SnSSe (P3m1, trigonal)
functional: DFT (LDA)
calculated smallest valence-to-conduction band gap at the same k-point: 0.725 eV

ordered ZnS0.5Se0.5(11-20) slab (P3m1, trigonal), 7.8 Å thick layer
functional: PBEsol+D3(BJ)
calculated smallest valence-to-conduction band gap at the same k-point: 2.419 eV

ordered Si0.5Ge0.25Sn0.25(11-20) slab (P3m1, trigonal), 8.2 Å slab, dangling bonds saturated with H
functional: HSEsol
calculated smallest valence-to-conduction band gap at the same k-point: 2.481 eV

orthorhombic SnCd2O4(010) slab, 14.9 Å thick layer
functional: DFT (LDA)
calculated smallest valence-to-conduction band gap at the same k-point: 0.523 eV

BiP (R3m), (11-20) surface, 10.2 Å film
functional: DFT-PBE
remark: doubtful
calculated smallest valence-to-conduction band gap at the same k-point: 0.379 eV

SiO2 (Pna21, orthorhombic)
functional: DFT (LDA)
calculated smallest valence-to-conduction band gap at the same k-point: 5.525 eV
experiment: SiO2 (P42/mnm): optical gap = 8.75 eV (single crystal, 290 K, optical absorption threshold)

GaAlO3(0001) slab (R-3, rhombohedral), 17.7 Å thick layer
functional: DFT (LDA)
calculated smallest valence-to-conduction band gap at the same k-point: 3.734 eV
experiment: GaAlO3 (alloy, R-3c): band gap = 6.45 eV (film, XPS energy-loss onset)

cristobalite-type GeO2(001) slab (P41212, tetragonal), 10.8 Å thick layer
functional: DFT (LDA)
calculated smallest valence-to-conduction band gap at the same k-point: 2.126 eV
experiment: bulk GeO2 (rutile, P42/mnm): band gap = 4.68 eV

Ga3NAs2 (Imm2), (100) surface, 3.8 Å film
functional: DFT-r2SCAN
calculated smallest valence-to-conduction band gap at the same k-point: 2.409 eV

Cd4SSe3 (Cm), (010) surface, 6.5 Å film
functional: DFT-PBE
calculated smallest valence-to-conduction band gap at the same k-point: 1.748 eV

NaSi2N3(110) slab (Cmc21, orthorhombic), 14.3 Å thick layer
functional: revTPSS
calculated smallest valence-to-conduction band gap at the same k-point: 3.453 eV

ordered In0.25Ga0.75P0.5As0.5(010) slab (Cm, monoclinic), 8.0 Å thick layer
functional: DFT-PBEsol
calculated smallest valence-to-conduction band gap at the same k-point: 1.433 eV

cuprite Cu2O(111) slab, 9.9 Å thick layer
functional: DFT-PBE
calculated smallest valence-to-conduction band gap at the same k-point: 0.490 eV
experiment: bulk Cu2O (Pn-3m): band gap = 2.02 eV

VTaO5(010) slab (P21/m, monoclinic), 7.4 Å thick layer
functional: DFT-PBEsol
calculated smallest valence-to-conduction band gap at the same k-point: 1.778 eV

cubic CaF2(111) slab, 15.7 Å thick layer
functional: DFT-PBE
calculated smallest valence-to-conduction band gap at the same k-point: 6.875 eV
experiment: bulk CaF2 (Fm-3m): smallest direct gap = 12.1 eV (far-UV reflectance)

In3GaN4 (Cm), (010) surface, 8.7 Å film
functional: DFT-HSE06
calculated smallest valence-to-conduction band gap at the same k-point: 1.391 eV

Zn2AsBr (R3m), (11-20) surface, 8.1 Å film
functional: DFT (LDA)
calculated smallest valence-to-conduction band gap at the same k-point: 1.135 eV

InGa5Te6 (Cm), sheet, 1 layer
functional: r2SCAN+rVV10
calculated smallest valence-to-conduction band gap at the same k-point: 2.048 eV

GeSi5 (Imm2), (010) surface, 5.8 Å film, hydrogen-capped
functional: DFT-PBE
calculated smallest valence-to-conduction band gap at the same k-point: 1.550 eV

beta-GaSe (P63/mmc), sheet, 3 layers
functional: HSE06@PBE
calculated smallest valence-to-conduction band gap at the same k-point: 2.029 eV
experiment: bulk GaSe (P63/mmc): smallest direct gap = 1.97 eV (powder, diffuse reflectance)

2H-WTe2, freestanding sheet, 3-layer stack
functional: PBE+rVV10L
calculated smallest valence-to-conduction band gap at the same k-point: 1.020 eV

HfSSe (P2/m, monoclinic)
functional: HSE06@PBE
calculated smallest valence-to-conduction band gap at the same k-point: 1.466 eV

wurtzite CdTe (P63mc)
functional: HSE03
calculated smallest valence-to-conduction band gap at the same k-point: 1.448 eV
experiment: CdTe (P63mc): band gap = 1.47 eV (film, UV-Vis absorption)

CdI2-type NiO2, freestanding sheet, 3-layer stack
functional: DFT-HSE06
calculated smallest valence-to-conduction band gap at the same k-point: 2.656 eV

monoclinic Ga2S3 (Cc), (010) surface, 9.8 Å film
functional: AM05
calculated smallest valence-to-conduction band gap at the same k-point: 1.877 eV
experiment: bulk Ga2S3 (Cc): band gap = 3.2 eV

Ga3P2As (I-4m2)
functional: HSE06@PBE
calculated smallest valence-to-conduction band gap at the same k-point: 2.166 eV

antifluorite PtK2Br6(111) slab, 12.2 Å thick layer
functional: HSE06@PBE
calculated smallest valence-to-conduction band gap at the same k-point: 2.394 eV

antifluorite K2Se(111) slab, 8.6 Å thick layer
functional: DFT-PBE
calculated smallest valence-to-conduction band gap at the same k-point: 2.217 eV

GaS (R-3m, rhombohedral), freestanding sheet, layer count 1
functional: DFT (LDA)
calculated smallest valence-to-conduction band gap at the same k-point: 2.279 eV
experiment: GaS (3-layer polytype, R-3m): band gap = 2.55 eV (film, room-temperature photoluminescence)

Cd2SnPb2S5(11-20) slab (R3m, rhombohedral), 4.0 Å thick layer
functional: DFT (LDA)
calculated smallest valence-to-conduction band gap at the same k-point: 1.812 eV

Ga3AlN3P (Cm), (010) surface, 8.3 Å film
functional: rev-vdW-DF2
calculated smallest valence-to-conduction band gap at the same k-point: 1.186 eV

Sc2TiSiO7 (Cm), (010) surface, 13.1 Å film
functional: DFT-PBE
calculated smallest valence-to-conduction band gap at the same k-point: 3.749 eV